formula  space group  system  experimental value  functional  remark  result
MoTi2NbS8  P-6m2  [11-20] axis strained uniaxially by +1.6%  -  GFN1-xTB (tight binding)  -  calculated band gap 0.0 eV
α′-FeCo  -  -2% (001) biaxial strain  unstrained FeCo (ordered CsCl type, Pm-3m): saturation moment per atom 2.5 μB (298 K, atomically ordered, approximate value)  GGA-PBE  -  net moment 2.2 μB per atom
AsTaF8  Cmmm  at a pressure of 1.5 GPa  -  SevenNet-0+D3(BJ) (machine-learned potential)  -  volume 14 Å³ per atom
Nb2Ta3C5  C2/m  -2.4% (001) biaxial strain  -  GGA-PBE  -  volume 11 Å³ per atom
hafnium oxide (HfO2)  P42/nmc  -  -  GGA-PBE  doubtful  hole mass (harmonic mean over directions) 1.242 m_e
Mn4ScEuP4  P2/m  +2.4% strain along [010], no Poisson relaxation  -  GGA-PBEsol  doubtful  density of states within about 0.2 eV of the Fermi level 0.769 states/eV per atom; spin polarisation near the Fermi level 23.21 %
cassiterite (tin dioxide)  -  -1% (001) biaxial strain  -  GGA-PBE  -  energy relative to the unstrained cell 2.350 meV/atom; mean in-plane stress, positive in tension -2.723 GPa
SnZnSeTe  P4/mmm  -  -  PET-MAD-S 1.6 (machine-learned potential)  -  shear modulus (Hill average) 29.36 GPa; Young's modulus (Hill average) 74.26 GPa; elastic constant C11 105.1 GPa; elastic constant C12 46.54 GPa; elastic constant C13 22.82 GPa; elastic constant C33 86.45 GPa
yttrium oxide (Y2O3)  R-3c  +1.5% (0001) biaxial strain  -  RPBE  doubtful  hole mass (harmonic mean over directions) 2.442 m_e
CrInO3  R3c  -1% (11-20) biaxial strain  -  GGA-PBE  -  strain normal to the (11-20) plane 0.852 %
AlZr3HfYN2  P3m1  at a pressure of 15 GPa  -  MACE-MPA-0 (machine-learned potential)  -  volume 16 Å³ per atom
Al4P2AsSb  Cm  constrained to the Ga4P2AsSb lattice  -  r²SCAN  -  bulk modulus 79 GPa
lead hafnate (PbHfO3)  P4mm  -  PbHfO3 (Pbam): volume 14.10 Å³/atom (100 K, diffraction)  MS2  -  volume 14 Å³ per atom
silicon carbide (SiC)  I-4m2  +1% (001) biaxial strain  unstrained SiC (R3m): volume 10.33 Å³/atom (diffraction)  r²SCAN  -  volume 11 Å³ per atom
RuNb  P4/mmm  -  volume 15.21 Å³/atom (diffraction)  GGA-PBEsol  -  volume 15 Å³ per atom
face-centered cubic palladium  -  -  C44 71.73 GPa (single crystal, 300 K), Poisson's ratio 0.39 (fcc), longitudinal speed of sound 4540 m/s (fcc, 293 K), transverse speed of sound 2.005 km/s (cubic, 0 K), Debye temperature 275 K (fcc, 298 K, calorimetric)  GGA-PBEsol  -  elastic constant C44 76.21 GPa; Poisson's ratio (Hill average) 0.383; longitudinal speed of sound in a polycrystal 4.745 km/s; transverse speed of sound in a polycrystal 2.069 km/s; elastic Debye temperature 285.1 K